{"compound": "CaPdF6", "space_group": "Fm-3m", "method": "SevenNet-0 (machine-learned potential)", "volume per atom [Å³ per atom]": 18.5, "experiment": "CaPdF6 (R-3): volume 14.18 Å³/atom (diffraction)"}
{"compound": "SnTi2S2Se4", "space_group": "C2", "method": "r2SCAN+D3(BJ)", "enthalpy of formation [eV per atom]": -1.03}
{"compound": "V2SiMoC4", "space_group": "P3m1", "system": "-0.5% biaxial strain in the (0001) plane", "method": "HSE", "volume per atom [Å³ per atom]": 11.2}
{"compound": "Zr2Pt2GePb", "space_group": "R3m", "method": "HLE17", "hole effective mass m_h* harmonically averaged over directions [m_0]": 0.421}
{"compound": "In4BP5", "space_group": "I-4m2", "method": "GGA-PBEsol", "volume per atom [Å³ per atom]": 22.2}
{"compound": "K3O4F", "space_group": "I4/mmm", "method": "GGA-PBEsol", "volume per atom [Å³ per atom]": 17.0}
{"compound": "LuSc3N4", "space_group": "P-6m2", "method": "HSE", "remark": "doubtful: it includes the strain energy of another functional's geometry", "enthalpy of formation [eV per atom]": -1.94}
{"compound": "K2Li2ZrTe4", "space_group": "C222", "method": "r²SCAN", "hole effective mass m_h* harmonically averaged over directions [m_0]": 0.671, "Γ-point frequency of the computational cell's topmost phonon branch [cm⁻¹]": 374.6}
{"compound": "C16 Zr2Ni", "space_group": "I4/mcm", "method": "HISS+SOC", "DOS within ~0.2 eV of E_F [states/eV per atom]": 0.533}
{"compound": "Rb2TaSCl5", "space_group": "I4mm", "method": "rev-vdW-DF2", "calculated minimum direct band gap [eV]": 2.107}
{"compound": "Fe2Co3Mn", "space_group": "P4mm", "method": "BLYP", "magnetic moment [μB/atom]": 1.92}
{"compound": "RuTi3CN", "space_group": "Amm2", "system": "on the lattice of HfTi3CN", "method": "HISS", "calculated VBM–CBM gap [eV]": 0.00}